{"formula": "2H-tungsten(IV) sulfide", "case": "biaxially strained by -1% in the (0001) plane", "xc": "GFN1-xTB (tight binding)", "remark": "doubtful: it relaxed to a cell whose proportions differ from the given one's by over 8%", "calculated bandgap energy [eV]": 1.8, "expt.": "unstrained WS2 (layer-type, P63/mmc): band gap = 1.35 eV"}
{"formula": "tetragonal lutetium vanadate", "sg": "I41/a", "case": "in the ScVO4 lattice", "xc": "mBJ", "calculated bandgap energy [eV]": 3.5, "expt.": "unstrained LuVO4 (I41/amd): band gap = 3.76 eV (optical absorption)"}
{"formula": "orthorhombic CaGaPt2Sr", "sg": "Imm2", "case": "biaxially strained by -1% in the (010) plane", "xc": "HSE", "calculated bandgap energy [eV]": 0.0}
{"formula": "tetragonal Al2Cu2Ti", "sg": "I4/mmm", "xc": "PBEsol+DMFT", "calculated bandgap energy [eV]": 0.0}
{"formula": "rock-salt columbium carbide", "sg": "Fm-3m", "case": "+1.5% [111] uniaxial strain", "xc": "GGA-PBEsol", "calculated bandgap energy [eV]": 0.0, "expt.": "unstrained NbC (Fm-3m): band gap = 0 eV (a metal, no gap)"}
{"formula": "rhombohedral sodium lutetium sulfide", "sg": "R-3m", "xc": "DD-RSH-CAM", "calculated bandgap energy [eV]": 4.0}
{"formula": "monoclinic BrCl4ITl2Zr", "sg": "Cm", "case": "(001) plane strained biaxially by +4.5%, remaining dimensions unchanged", "xc": "GGA-PBEsol", "calculated bandgap energy [eV]": 2.5}
{"formula": "Nb4Ta3Mo2", "sg": "P-3m1", "case": "on the lattice of Nb4W3Mo2", "xc": "HISS", "calculated bandgap energy [eV]": 0.0}
{"formula": "rhombohedral BaBr6KRbSr", "sg": "R3", "xc": "HSE", "calculated bandgap energy [eV]": 5.7}
{"formula": "orthorhombic NiPdTi5V", "sg": "Pmm2", "xc": "HSE", "calculated bandgap energy [eV]": 0.0}
{"formula": "trigonal InSe3Y", "sg": "P3m1", "xc": "HSE06+D3(BJ)", "calculated bandgap energy [eV]": 1.5}
{"formula": "hexagonal AuHfZn", "sg": "P-6m2", "xc": "HSE03", "calculated bandgap energy [eV]": 0.0}
{"formula": "orthorhombic AlCo6Hf3In2", "sg": "Immm", "xc": "HSEsol", "calculated bandgap energy [eV]": 0.0}
{"formula": "trigonal Al6As3N2P", "sg": "P3m1", "case": "in the Ga6N2PAs3 lattice", "xc": "HSE", "calculated bandgap energy [eV]": 0.0}
{"formula": "monoclinic Li5O5V", "sg": "C2/m", "xc": "HSE", "calculated bandgap energy [eV]": 2.9}
{"formula": "tetragonal HgNa2S4Sn", "sg": "I-4", "xc": "DFT-LDA", "calculated bandgap energy [eV]": 1.4}